## Ni3In (Pm-3m)
r²SCAN+rVV10 results
V/N: 12.5 Å³ per atom

## pyrochlore Lu2V2O7 (Fd-3m), -1.2% uniaxial strain along [110]
MACE-MPA-0 (machine-learned potential) results
V/N: 11.2 Å³ per atom

## ordered MgSe0.4Te0.6 (I-4m2), -1.6% uniaxial strain along [001]
SevenNet-0 (machine-learned potential) results
V/N: 31.2 Å³ per atom

## RhNi3 (I4/mmm)
AM05 results
V/N: 11.2 Å³ per atom

## Na2SrPbCl6 (R3)
DFT (PBEsol) results
V/N: 28.2 Å³ per atom

## HgZn3Se2Te2 (P3m1)
Stillinger-Weber (force field) results
V/N: 26.5 Å³ per atom

## CuAl (Pnma)
DFT (PBEsol) results
V/N: 13.7 Å³ per atom
lab value: CuAl (C2/m): volume 14.03 Å³/atom (diffraction)

## CsAuMgTe2 (Cmme)
r2SCAN meta-GGA results
V/N: 36.4 Å³ per atom